Fe<sub>9</sub>CoPd<sub>2</sub> in P4/mmm, #123, -0.75% biaxial strain in the (001) plane; GGA-PBEsol; volume: 11.9 Å³/atom
NbSe2, sheet; GGA-PBE; energy of formation: -0.86 eV/atom
ZrNbN<sub>2</sub> in P-6m2, #187; MACE-MPA-0 (machine-learned potential) (remark: without LO-TO splitting); top optical phonon: 620 cm-1
Fe<sub>3</sub>Pt<sub>3</sub>PdNi<sub>5</sub> in Pm, #6; EAM (force field) (remark: without LO-TO splitting); top optical phonon: 269 cm-1
η-MgZn<sub>2</sub>; GGA-PBE; volume: 16.8 Å³/atom; vs experiment: volume = 16.23 Å³/atom (diffraction)
Cs<sub>3</sub>MnFe<sub>2</sub>F<sub>9</sub> in P6<sub>3</sub>/mmc, #194; r²SCAN; net moment: 0.00 μB/atom
GeZnO<sub>2</sub> in P3m1, #156; revPBE; energy of formation: -1.00 eV/atom
Li2TaNbO6 in R3, -3% uniaxial strain along [0001]; HSE06@PBE; theoretical band gap: 5.52 eV
palladium antimonide in P6<sub>3</sub>/mmc, #194, started as wurtzite; r²SCAN; energy of formation: -0.16 eV/atom
copper gallium telluride in I4<sub>1</sub>/amd, #141; PBEsol+D3(BJ); theoretical band gap: 0.00 eV; vs experiment: CuGaTe2 (phase not stated): band gap = 1.23 eV (298 K, direct)
MgZnSn2O6 in Pm, +1% uniaxial strain along [010]; vdW-DF; mean electron mass: 0.18 m_e
AlB<sub>2</sub>N<sub>3</sub> in P6<sub>3</sub>/mmc, #194; LDA; density of states within about 0.4 eV of the Fermi level: 0.380 states/eV per atom
Na<sub>3</sub>HfF<sub>8</sub> in Cmcm, #63; SevenNet-l3i5+D3(BJ) (machine-learned potential); lowest optical phonon at the zone centre (negative if imaginary): 25.62 cm⁻¹
Mg2HfZrO6 in Fm-3m; SCAN; theoretical smallest direct gap: 1.371 eV
TiSi<sub>2</sub>O<sub>6</sub> in C2, #5, -2% biaxial strain in the (001) plane; HSE; theoretical smallest direct gap: 6.104 eV
ZrTi3Si4 in Pm, +0.5% biaxial strain in the (001) plane; PET-MAD-S 1.6 (machine-learned potential); volume: 15.7 Å³/atom
InAl<sub>2</sub>N<sub>3</sub> in Cmc2<sub>1</sub>, #36, +2% biaxial strain in the (001) plane, other dimensions held; PET-OMat-S (machine-learned potential); energy relative to the unstrained cell: 12.23 meV/atom; mean in-plane stress, positive in tension: 7.680 GPa
Hf4Ta3 in Imm2; GGA-PBE; volume: 20.7 Å³/atom
SnGeO4 in Cmmm, -1.2% uniaxial strain along [010]; rigid-ion Morse (force field); lowest optical phonon at the zone centre (negative if imaginary): 173.0 cm⁻¹
GeSiO4 in C2221; GGA-PBEsol; theoretical band gap: 3.98 eV
Ba2FeNiO6 in P4/mmm; GGA-PBE; density of states within about 0.2 eV of the Fermi level: 0.713 states/eV per atom; spin polarisation near the Fermi level: -65.55 %; largest spin moment on one atom: 2.801 μB
vanadium disulfide, freestanding sheet; SevenNet-l3i5+D3(BJ) (machine-learned potential); lowest optical phonon at the zone centre (negative if imaginary): 193.4 cm⁻¹
RuCo<sub>2</sub>PdSi<sub>8</sub> in P4/mmm, #123; GGA-PBEsol; density of states within about 0.4 eV of the Fermi level: 0.329 states/eV per atom
ReMoSe<sub>3</sub>S, freestanding sheet; GGA-PBE; density of states within about 0.2 eV of the Fermi level: 0.450 states/eV per atom
HfSSe in P3m1, #156; rev-vdW-DF2; elastic constant C13: 8.61 GPa; elastic constant C33: 39.45 GPa; elastic constant C44: 11.54 GPa; Poisson's ratio (Hill average): 0.213
HfWCSi in R3m, #160, -0.8% biaxial strain in the (0001) plane; r²SCAN; density of states within about 0.2 eV of the Fermi level: 0.304 states/eV per atom; mean Fermi velocity: 3.803 10⁵ m/s; energy relative to the unstrained cell: 1.569 meV/atom; mean in-plane stress, positive in tension: -1.950 GPa
Hf<sub>2</sub>SnO<sub>6</sub> in P-3m1, #164; GGA-PBEsol; volume: 10.7 Å³/atom
InGaO<sub>3</sub> in R-3, #148, -0.8% uniaxial strain along [1-100]; GGA-PBEsol; energy relative to the unstrained cell: 0.461 meV/atom; uniaxial stress, positive in tension: -1.653 GPa
SnGeS<sub>2</sub>Se<sub>2</sub> in Pm, #6; B3LYP; theoretical band gap: 1.37 eV
HfZr<sub>4</sub>N<sub>5</sub> in I4/m, #87; LDA; density of states within about 0.2 eV of the Fermi level: 0.308 states/eV per atom
NbTiO<sub>4</sub> in P2<sub>1</sub>/c, #14; MACE-MPA-0 (machine-learned potential); lowest optical phonon at the zone centre (negative if imaginary): -63.54 cm⁻¹
SiSn in R3m, #160, -3% biaxial strain in the (0001) plane; GGA-PBEsol; energy relative to the unstrained cell: 23.14 meV/atom; mean in-plane stress, positive in tension: -4.776 GPa